Within DFT (PBEsol), a neutral Cu-on-Si antisite in As1 Cu1 Si1 Zr1 (P4/nmm, tetragonal) (supercell of 32 atoms) is found to have a near-Fermi-level density of states (DOS, window half-width ≈ 0.4 eV) of 0.240 states/eV per atom. A neutral W monovacancy (site 1 of 2) in Si8 Ta1 W3 (Pmmm, orthorhombic) (24-atom supercell, elemental reference states) was studied in DFT (PBE), where its defect formation energy equals 3.86 eV. A freestanding sheet of ordered BiSbS0.5Te2.5 (Pm, monoclinic) (2-layer) was studied in DFT (LDA) (remark: doubtful), where its ionization energy equals 5.43 eV. Experiment gives Te (A8, P3121) a work function of 4.76 eV (photoelectric). The (10-11) surface of trigonal Te (P3121) (17.9 Å film) was studied in PBE+D3(BJ), where its work function Φ equals 5.15 eV. Within HSE06@PBE, ordered Hf0.5Zr0.5O2(110) (I4_1/a, tetragonal) (5.3-Å-thick slab) is found to have a calculated bandgap energy of 4.70 eV. Ag1 Th2 (I4/mcm, tetragonal) was studied in PET-MAD-S 1.6 (machine-learned potential), where its lowest optical-branch frequency at the BZ center (negative for an imaginary mode) equals 56.58 cm^-1. As measured, undoped W0.5Mo0.5S2 (alloy, P63/mmc) has a band gap of 1.4 eV (photoluminescence at ambient conditions). Re incorporated on the Mo sublattice in ordered W0.5Mo0.5S2 (P-6m2, hexagonal) (1 in every 4 substituted) was studied in hybrid DFT (HSE06), where its calculated largest gap near E_F equals 0.550 eV, its calculated electronic gap between occupied and empty levels equals 0.000 eV, its net μ_spin per cell equals 1 μB and its maximum atom-resolved spin moment equals 0.366 μB. Experimentally, Mn3 Sn1 (P63/mmc) has an ordered moment of 3 μB (for Mn, by neutron diffraction). Within DFT (LDA), Mn3 Sn1 (P6_3/mmc, hexagonal) is found to have a near-Fermi-level density of states (DOS, window half-width ≈ 0.2 eV) of 1.092 states/eV per atom, a near-E_F spin polarization of -10.80 % and a maximum atom-resolved spin moment of 2.040 μB. NiAs-type CrTe(10-10) (14.3-Å-thick slab) was studied in DFT (PBE), where its average distance from each atom to its closest neighbor equals 2.837 Å, its geometric slab thickness excluding atomic radii equals 13.16 Å and its minimum distance between any two atoms equals 2.829 Å. Within WC, a neutral La monovacancy in Cu2 Ge2 La1 (I4/mmm, tetragonal) (supercell of 25 atoms) is found to have a near-Fermi-level density of states (DOS, window half-width ≈ 0.4 eV) of 0.340 states/eV per atom. ordered Ta0.25Nb0.75As0.25P0.75 (Pmm2, orthorhombic) was studied in DFT (PBEsol) (remark: doubtful: it includes the strain energy of another functional's geometry), where its formation energy per atom equals -0.98 eV atom⁻¹. rock-salt ScN(001) (Fm-3m, cubic) (11.3-Å-thick slab) was studied in DFT (PBE), where its average distance from each atom to its closest neighbor equals 2.208 Å, its geometric slab thickness excluding atomic radii equals 8.935 Å and its minimum distance between any two atoms equals 2.185 Å. Within PET-MAD-S 1.6 (machine-learned potential), ordered Sc0.6Al0.4N(010) (Immm, orthorhombic) (4.4-Å-thick slab) is found to have a γ_surf of 1.24 J m⁻². Within DFT (PBE), As2 Mn1 Nb1(10-10) (P-3m1, trigonal) (9.3-Å-thick slab) is found to have a magnetic moment per atom of 0.86 μ_B/atom. Al1 Ga1 In1 P3 (P3m1, trigonal) was studied in DFT (PBE), where its lattice parameter along the a axis equals 3.998 Å and its unit-cell parameter c equals 9.802 Å. As measured, Ag (Fm-3m) has a volume of 16.87 Å³/atom (diffraction). Within DFT (r2SCAN), Ag is found to have a cell volume per atom of 17.3 A^3/atom. Within DFT (PBEsol), O incorporated on the N sublattice (site 4 of 8) in Ge2 N4 Si1 (Pm, monoclinic) (1 in every 16 substituted) is found to have an energy of substitution of 0.37 eV. Within DFT (PBE), Fe5 Ni2(100) (C2/m, monoclinic) (4.1-Å-thick slab) (remark: doubtful: it includes the strain energy of another functional's geometry) is found to have a γ_surf of 2.61 J m⁻². Within PET-OMAD-S (machine-learned potential), InAlS3 (Cc) is found to have a cell volume per atom of 23.8 A^3/atom. Within DFT (PBE), Co2Ni2Cu3Pd (Pmm2) is found to have an average bond length from Pd to its 12 closest atoms of 2.608 Å. Within DFT (PBE), a neutral Ge vacancy (site 12 of 13) in Ge13Si3 (Cm) (32-atom cell, Ge-rich) (remark: doubtful) is found to have a defect formation energy of 2.16 eV. Within DFT (LDA), Bi1 Li1 O3(11-20) (R-3c, rhombohedral) (8.2-Å-thick slab) (remark: doubtful: it includes the strain energy of another functional's geometry) is found to have a γ_surf of 1.36 J m⁻². Within PBEsol+D3, As substituting for Te in InTe (P63/mmc) (1 in 16) (remark: doubtful) is found to have a net μ_spin per cell of 0.016 μB and a maximum atom-resolved spin moment of 0.001 μB. Measurements on bulk BN (hexagonal, P63/mmc) find a band gap of 6.4 eV (approximate). Within DFT (r2SCAN), the (11-20) surface of w-BN (P63mc) (7.7 Å film) is found to have a calculated bandgap energy of 4.56 eV.